DFT results

| formula | space group | method | remark | result | expt. |
|---|---|---|---|---|---|
| In3GaS2Te4 | P1, triclinic | r²SCAN | - | ρ_calc 4.941 g/cm^3; average nearest-neighbor distance ⟨dNN⟩ 2.495 Å; a-axis lattice constant 7.299 Å; lattice constant b 7.328 Å; unit-cell parameter c 8.255 Å; avg. NN distance (In) 2.420 Å | - |
| In2Al2N3As | R3m | r²SCAN | - | ρ_calc 5.277 g/cm^3; average nearest-neighbor distance ⟨dNN⟩ 2.040 Å; a-axis lattice constant 3.181 Å; unit-cell parameter c 43.14 Å; average distance from the N site to its 4 nearest neighbors 2.002 Å | - |
| MgZnGeSe4 | I-4 | GGA-PBEsol | - | ρ_calc 4.666 g/cm^3; average nearest-neighbor distance ⟨dNN⟩ 2.423 Å; a-axis lattice constant 5.618 Å; unit-cell parameter c 10.79 Å; average distance from Se to its 3 nearest neighbors 2.477 Å | - |
| Mg4Nb2O9 | P63/m, hexagonal | r²SCAN | - | ρ_calc 4.275 g/cm^3; average nearest-neighbor distance ⟨dNN⟩ 1.932 Å; a-axis lattice constant 5.219 Å; unit-cell parameter c 14.06 Å; first-shell ⟨d⟩ at the Mg site 2.344 Å | - |
| PdGeS4 | P2/m, monoclinic | r2SCAN+rVV10 | - | ρ_calc 4.324 g/cm^3; average nearest-neighbor distance ⟨dNN⟩ 2.378 Å; a-axis lattice constant 5.963 Å; lattice constant b 3.447 Å; unit-cell parameter c 6.058 Å; conventional unit-cell parameter β 108.6 deg | - |
| Ta4Pt3 | P6/mmm | r²SCAN | - | ρ_calc 18.55 g/cm^3; average nearest-neighbor distance ⟨dNN⟩ 2.643 Å; a-axis lattice constant 5.176 Å; unit-cell parameter c 5.049 Å; average distance from the Pt site to its 12 nearest neighbors 2.807 Å | - |
| TiCuCoAl | F-43m, cubic | r²SCAN | doubtful: a missing or small moment may come from starting with too little spin, or none | ρ_calc 6.451 g/cm^3; average nearest-neighbor distance ⟨dNN⟩ 2.546 Å; a-axis lattice constant 5.879 Å | - |
| Sn2Ta3SbO12 | P1 | r²SCAN | - | ρ_calc 7.800 g/cm^3; average nearest-neighbor distance ⟨dNN⟩ 1.945 Å; a-axis lattice constant 4.855 Å; lattice constant b 5.546 Å; unit-cell parameter c 8.982 Å; average distance from Sb to its 6 nearest neighbors 1.992 Å | - |
| KAlO2 | I-42d | r²SCAN | - | ρ_calc 2.836 g/cm^3; average nearest-neighbor distance ⟨dNN⟩ 2.006 Å; a-axis lattice constant 5.467 Å; unit-cell parameter c 7.685 Å; average distance from K to its 4 nearest neighbors 2.750 Å | - |
| Zr4Pt4PbGeSn2 | Cm, monoclinic | r²SCAN | - | ρ_calc 10.78 g/cm^3; average nearest-neighbor distance ⟨dNN⟩ 2.701 Å; a-axis lattice constant 14.88 Å; lattice constant b 4.489 Å; unit-cell parameter c 7.784 Å; conventional unit-cell parameter β 100.1 deg | - |
| Hf6NiSb2 | P-62m | r²SCAN | - | ρ_calc 12.36 g/cm^3; average nearest-neighbor distance ⟨dNN⟩ 2.792 Å; a-axis lattice constant 7.668 Å; unit-cell parameter c 3.621 Å; average distance from the Sb site to its 9 nearest neighbors 2.969 Å | a = 7.64, c = 3.641 Å (polycrystal, powder XRD) |
| Mg2Pd3Ga | P-3m1 | r²SCAN | - | ρ_calc 8.002 g/cm^3; average nearest-neighbor distance ⟨dNN⟩ 2.659 Å; a-axis lattice constant 4.419 Å; unit-cell parameter c 5.369 Å; average distance from the Ga site to its 8 nearest neighbors 2.689 Å | - |
| Ge2S3Te | Pm, monoclinic | r2SCAN+D3(BJ) | - | ρ_calc 4.594 g/cm^3; average nearest-neighbor distance ⟨dNN⟩ 2.443 Å; a-axis lattice constant 6.225 Å; lattice constant b 3.403 Å; unit-cell parameter c 6.298 Å; conventional unit-cell parameter β 90.12 deg | - |
| Pt3Pd | Pm-3m, cubic | r²SCAN | - | ρ_calc 18.94 g/cm^3; average nearest-neighbor distance ⟨dNN⟩ 2.778 Å; a-axis lattice constant 3.929 Å; average distance from the Pd site to its 12 nearest neighbors 2.778 Å | - |
| RuSeF | P3m1 | r2SCAN+rVV10 | - | ρ_calc 6.797 g/cm^3; average nearest-neighbor distance ⟨dNN⟩ 2.322 Å; a-axis lattice constant 3.265 Å; unit-cell parameter c 5.268 Å; average distance from the Se site to its 3 nearest neighbors 2.374 Å | - |
| Au3AsSe4 | I-42m, tetragonal | r²SCAN | - | ρ_calc 7.961 g/cm^3; average nearest-neighbor distance ⟨dNN⟩ 2.515 Å; a-axis lattice constant 5.904 Å; unit-cell parameter c 11.75 Å; average distance from Au to its 4 nearest neighbors 2.579 Å | - |